Computed values

formula; space group; system; theory; remark; result; measured
ScAlN2; P4/mmm; +2.4% biaxial strain in the (001) plane; DFT-PBEsol; -; lowest zone-center optical phonon frequency (negative if imaginary) -55.67 cm-1; -
tetragonal Zr2Co; No. 140; -; optB86b-vdW; doubtful: it includes the strain energy of another functional's geometry; ΔHf -0.3 eV per atom; formation enthalpy -79.3 kJ/mol (by direct synthesis calorimetry)
rhombohedral ScNaTe2; No. 160; -; hybrid DFT (HSE06); -; theoretical band gap 1.6 eV; ScNaTe2 (R-3m): band gap 1.2 eV (powder, optical absorption)
monoclinic CuB2O4; No. 15; -; DFT-PBEsol; "not the ground state; without LO-TO splitting"; top zone-centre optical mode 1103 cm-1; -
B20 NiSi; No. 198; ε_[111] = +2.4%, uniaxial; DFT-PBEsol; -; "DOS within ~0.2 eV of EF 0.341 states/eV per atom; total energy per atom referenced to zero strain 3.989 meV/atom; uniaxial stress (tension positive) 4.508 GPa"; -
Y2MoWO8; C2; -; DFT (LDA); -; "DOS within ~0.4 eV of EF 0.411 states/eV per atom; spin polarisation of the electronic states near the Fermi level 7.86 %; maximum atom-resolved spin moment 1.120 μB"; -
tetragonal Cd2BaP2; No. 139; -; SCAN+rVV10; -; V/N 24 Å³/atom; -
trigonal GaAl2P3; No. 156; -3.6% (0001) biaxial strain; DFT (LDA); -; theoretical band gap 1.0 eV; -
CaZnBr2; R-3m; -; PET-OMAD-S (machine-learned potential); -; "elastic stiffness coefficient c11 20.47 GPa; elastic stiffness coefficient c12 4.15 GPa; elastic stiffness coefficient c13 0.89 GPa; elastic stiffness coefficient c33 10.67 GPa; elastic stiffness coefficient c44 -0.17 GPa"; -
tetragonal FePt2Zn; No. 123; -; PET-OMat-S (machine-learned potential); -; "shear modulus (VRH average) 75.23 GPa; E_Hill 198.2 GPa; elastic stiffness coefficient c11 296.0 GPa; elastic stiffness coefficient c12 100.0 GPa; elastic stiffness coefficient c13 145.7 GPa; elastic stiffness coefficient c33 251.9 GPa"; -
RaP2O6; P-31m; -; DFT (r2SCAN); doubtful; hole effective mass mh* harmonically averaged over directions 2.905 m_e; -
orthorhombic Rb2AuBi; No. 63; -; DFT-PBEsol; doubtful; "direction-averaged optical dielectric constant 8.562; direction-averaged n(0) 2.926"; -